r2SCAN run on 3R-molybdenum(IV) sulfide, freestanding sheet, 1 ML finished: ionization energy = 6.11 eV [expt.: MoS2 (2H monolayer, P63/mmc): ionisation energy 6.02 eV (monolayer, UPS)]
PBE run on TiMo2RuN2 (space group Imm2, #44), (100) facet, film 4.2 angstroms in thickness finished: electronic DOS in a window of about ±0.2 eV centered on the Fermi energy = 0.873 states/eV per atom
r2SCANh run on Al2BAs3 (space group P3m1), Ge substituting for B (site 2 of 2), 1 in 6 (remark: doubtful) finished: cell spin magnetic moment = 1 μ_B
r2SCAN run on A15 trivanadium silicide (space group Pm-3n, #223), neutral Si(V), simulation box of 32 atoms finished: electronic DOS in a window of about ±0.4 eV centered on the Fermi energy = 0.977 states/eV per atom
PBEsol run on Ga2Al2GeO8 (space group Cm, #8) finished: cell length a = 11.94 Å, cell length b = 2.964 Å, unit cell dimension c = 9.287 Å
SevenNet-l3i5 (machine-learned potential) run on CoNiSi4 (space group I41/amd, #141), (110) facet, film 3.8 angstroms in thickness finished: E_surf = 1.47 J m-2
PBE run on Ge3Si3N8 (space group P-6), In substituting for Si, 1 in 6 (remark: doubtful: the moment doesn't fit the electron count, so bands are partly filled on this k-mesh) finished: cell spin magnetic moment = 0.852 μ_B, largest on-site spin moment = 0.068 μ_B
vdW-DF-C09 run on Hf2ZrS6 (space group C2/m, #12), freestanding sheet, 2L finished: energy of cleavage = 0.47 J m-2
GW (G0W0 from PBE) run on c-boron nitride finished: theoretical band-gap energy = 5.96 eV [expt.: band gap 6.36 eV (zinc blende, 8 K, luminescence excitation spectroscopy)]
LDA run on BaAl4 (space group I4/mmm, #139), Ge(Al) (5-fold site), biaxial ε_∥ = +1.5% on (001), doping level 1/20 finished: cell length a = 4.544 Å, unit cell dimension c = 10.98 Å, average bond length at the dopant site (5 nearest neighbors) = 2.650 Å, lattice volume change on a per-atom basis = -0.883 %
PBEsol run on indium(III) nitride (InN), (110)-cut slab, about 11 Å thick, with scandium in place of the outermost indium finished: mean distance to the closest neighbouring atom = 2.085 Å, distance between the outermost atomic planes = 8.541 Å, nearest-neighbour distance from a substitution site to the rest of the slab = 2.006 Å
PBEsol run on pyrite FeS2 (space group Pa-3), P substituting for S, 6.25% P finished: cell length a = 5.351 Å, average bond length at the dopant site (4 nearest neighbors) = 2.225 Å, lattice volume change on a per-atom basis = 0.578 %
r2SCAN run on rammelsbergite (NiAs2) (space group Pnnm), Pd substituting for Ni, 1 in 8 finished: cell length b = 5.813 Å, average bond length at the dopant site (6 nearest neighbors) = 2.482 Å, lattice volume change on a per-atom basis = 2.053 %
PBE run on LaPtGe (space group I41md, #109) finished: cell length a = 4.303 Å, unit cell dimension c = 15.11 Å, volumetric mass density = 9.653 g/cm³, mean distance to the closest neighbouring atom = 2.757 Å, minimum interatomic distance = 2.497 Å [expt.: a = 4.266, c = 14.965 Å (tetragonal LaPtSi-type, ordered ternary variant of alpha-ThSi2, 300 K, powder XRD)]
LDA run on ordered Ta0.5Nb0.5Ru3 (space group P4/mmm, #123) finished: electronic DOS in a window of about ±0.4 eV centered on the Fermi energy = 1.064 states/eV per atom
LDA run on hexagonal InGaO3 finished: theoretical largest spacing between adjacent energy levels near the Fermi level = 1.707 eV, theoretical gap between the highest occupied and lowest unoccupied levels = 1.707 eV [expt.: InGaO3 (β-Ga2O3 type, C2/m): band gap 3.3 eV (approximate)]
PBEsol run on NbIrSi (space group Pnma, #62), (100) facet, film 9.6 angstroms in thickness finished: mean distance to the closest neighbouring atom = 2.469 Å, extent of the slab's atomic coordinates along the surface normal = 9.267 Å, minimum interatomic distance = 2.359 Å
r2SCAN run on MoRu3 (space group P63/mmc, #194), (0001) facet, film 4.3 angstroms in thickness finished: electronic DOS in a window of about ±0.2 eV centered on the Fermi energy = 1.080 states/eV per atom
PBEsol+D3(BJ) run on SiGeN2O (space group P21), F substituting for O, 16.7% F finished: cell spin magnetic moment = 1 μ_B, largest on-site spin moment = 0.220 μ_B
LDA run on HfWO4 (space group Cmmm, #65), (010) facet, film 3.5 angstroms in thickness finished: electronic DOS in a window of about ±0.2 eV centered on the Fermi energy = 0.541 states/eV per atom
HSE06@PBE run on wurtzite cadmium telluride, (10-10) facet, film 16.2 angstroms in thickness finished: theoretical band-gap energy = 1.70 eV [expt.: CdTe (P63mc): band gap 1.47 eV (film, UV-Vis absorption)]
PBE run on ordered In0.5Ga0.5N (space group Cm, #8) (remark: doubtful: it includes the strain energy of another functional's geometry) finished: E_form = -0.10 eV/atom
PBE run on lanthanum silver oxysulfide (LaAgOS) (space group P4/nmm, #129), (100) facet, film 12.3 angstroms in thickness finished: electron affinity = 2.89 eV
PBE run on Sn2Si2S4TeSe3, sheet finished: theoretical band-gap energy = 0.00 eV
HSE06@PBE run on rhombohedral germanium monoselenide finished: theoretical band-gap energy = 0.58 eV [expt.: GeSe (Pnma): band gap 1.0 eV (single crystal, optical absorption)]
PBEsol run on BaSr2Ti3O9 (space group P-3m1, #164) (remark: doubtful: it includes the strain energy of another functional's geometry) finished: formation energy referenced to the Pm-3m phases of BaTiO3 and SrTiO3 = 3.273 meV/atom
vdW-DF-C09 run on TlAlSSe (space group R3m), neutral Tl-on-Al antisite, 28-atom cell, from the pure elements (remark: doubtful: it includes the strain energy of another functional's geometry) finished: defect formation enthalpy ΔH_f = 2.77 eV
WC run on CsCl-type LiHg (space group Pm-3m), (110) surface, 6.9 Å film finished: theoretical band-gap energy = 0.00 eV
HSE06 run on In6TeSe2S3 (space group Cm) finished: theoretical lowest direct bandgap = 1.141 eV
PBEsol run on rock-salt potassium fluoride, (110) facet, film 5.6 angstroms in thickness finished: theoretical band-gap energy = 4.48 eV [expt.: bulk KF (Fm-3m): band gap 10.5 eV]
r2SCAN run on HfTi2N3 (space group P2/m), C substituting for N (site 2 of 4), 16.7% C finished: electronic DOS in a window of about ±0.4 eV centered on the Fermi energy = 0.379 states/eV per atom
r2SCAN run on InGaAsSb (space group Pmm2) finished: V/N = 28.7 Å^3/atom